{"compound": "cubic Li₃Au", "space_group": "Fm3̄m", "method": "PET-OMAD-S (machine-learned potential)", "shear modulus (Hill average) [GPa]": 12.13, "Young's modulus (Hill average) [GPa]": 32.80, "elastic constant C11 [GPa]": 40.55, "elastic constant C12 [GPa]": 35.14, "elastic constant C44 [GPa]": 28.75, "Poisson's ratio (Hill average)": 0.352}
{"compound": "tetragonal Ga₂AlPSb₂", "space_group": "I4̄m2", "method": "GW (G0W0@PBE)", "calculated smallest direct gap [eV]": 1.251}
{"compound": "trigonal GaAl₂N₃", "space_group": "P3m1", "system": "-3% biaxial strain parallel to (0001)", "method": "DFT (PBEsol)", "lattice constant a [Å]": 3.032, "lattice constant c [Å]": 7.751, "density [g/cm³]": 4.461, "mean distance to the nearest neighbour [Å]": 1.875, "shortest distance from Al to its first shell of neighbours [Å]": 1.866, "longest distance from Al to its first shell of neighbours [Å]": 1.888}
{"compound": "cubic KTaO₃", "space_group": "Pm3̄m", "system": "at a pressure of 4 GPa", "lab value": "KTaO3 (Pm-3m) at ambient pressure: shear modulus 124 GPa, Young's modulus 316 GPa, C11 393.6 GPa, C44 107.1 GPa; KTaO3 (cubic perovskite, Pm-3m) at ambient pressure: C12 102.7 GPa (single crystal, Brillouin scattering)", "method": "DFT (PBEsol)", "shear modulus (Hill average) [GPa]": 134.2, "Young's modulus (Hill average) [GPa]": 335.0, "elastic constant C11 [GPa]": 493.4, "elastic constant C12 [GPa]": 85.84, "elastic constant C44 [GPa]": 100.9}
{"compound": "tetragonal W₂Al₃", "space_group": "I4/mmm", "method": "DFT (PBE)", "volume [Å³ per atom]": 15.7}
{"compound": "trigonal B₂NP", "space_group": "P3m1", "system": "at a pressure of 1.5 GPa", "method": "DFT (PBEsol)", "remark": "without LO-TO splitting", "highest zone-center phonon frequency [cm⁻¹]": 968}
{"compound": "cubic Ca₂Ge", "method": "PET-OMAD-S (machine-learned potential)", "Poisson's ratio (Hill average)": 0.265, "longitudinal speed of sound in a polycrystal [km/s]": 4.485, "transverse speed of sound in a polycrystal [km/s]": 2.538, "elastic Debye temperature [K]": 270.5}
{"compound": "rock-salt MgO", "system": "+1% biaxial strain parallel to (110)", "lab value": "unstrained MgO (Fm-3m): density 3.58 g/cm³ (Irtran 5)", "method": "DFT (PBEsol)", "density [g/cm³]": 3.532, "mean distance to the nearest neighbour [Å]": 2.111, "shortest distance from Mg to its first shell of neighbours [Å]": 2.111, "longest distance from Mg to its first shell of neighbours [Å]": 2.126, "strain normal to the (110) plane [%]": -0.396}